Calculated properties

At the r2SCAN+rVV10 level, Hg2CdS3 (space group #36) shows a calculated band gap of 0.41 eV.
According to HSE06, SrBi2O4 (space group P21/m) has a calculated band gap of 2.18 eV.
According to r2SCAN, Ba2Sb7I (space group #198) has a calculated band gap of 1.35 eV.
At the HSE06 level, PbMn2O6 (space group P-31m) shows a calculated band gap of 2.18 eV.
According to HSE06, Ra2SrTi2O7 (space group #139) has a calculated band gap of 3.43 eV.
At the r2SCAN+rVV10 level, indium(III) selenide (space group #141) shows a calculated band gap of 0.70 eV. In experiments on In2Se3 (phase not stated), the band gap is 1.3 eV (indirect, bulk).
According to r2SCAN+U+rVV10, BaNi3Co2O10 (space group #63) (no spin) has a calculated band gap of 1.64 eV.
According to HSE06, ordered In1.5Ga0.5O3 (space group #8) has a calculated band gap of 2.84 eV.
At the DD-r2SCANH with spin-orbit coupling level, Si39BC39As (space group #1) shows a calculated band gap of 3.23 eV.
According to r2SCAN+rVV10, CsY3N3 (space group #139) (no spin) has a calculated band gap of 0.00 eV.
According to HSE06, K2MgSnO4 (space group #7) has a calculated band gap of 4.36 eV.
At the HSE06 level, SrMnO3 (space group Pm-3m) shows a calculated band gap of 1.98 eV. In the lab, SrMnO3 (4H hexagonal perovskite, P63/mmc) shows a band gap of 2.5 eV (film, UV-Vis transmission).
At the HSE06 level, Ga4As2O9 (space group #26) shows a calculated band gap of 4.46 eV.
According to r2SCAN+rVV10, Mo4SiTe8 (space group #216) has a calculated band gap of 0.00 eV.
According to r2SCAN, LiZr2Zn3 (space group #166) has a calculated band gap of 0.00 eV.
According to HSE06, AgPSF2 (space group #14) has a calculated band gap of 4.04 eV.
According to G0W0 with spin-orbit coupling, Bi8As8O23 (space group #1) has a calculated band gap of 2.91 eV.
According to HSE06, La3Zn3Ge2SbO14 (space group #150) has a calculated band gap of 4.77 eV.
According to HSE06, Cu2Zn3SiS6 (space group #157) has a calculated band gap of 2.92 eV.
At the HSE06 level, RbTeOF5 (space group #1) shows a calculated band gap of 4.91 eV.
At the r2SCAN level, ScInO3 (space group #161) shows a calculated band gap of 3.50 eV.
At the HSE06 level, FeAl3Si2 (space group #60) shows a calculated band gap of 0.00 eV.
At the evGW0 level, Bi6Al5IrTe6O36 (space group #150) shows a calculated band gap of 3.50 eV.
According to HSE06, BaIr2P2 (space group P3221) has a calculated band gap of 0.50 eV.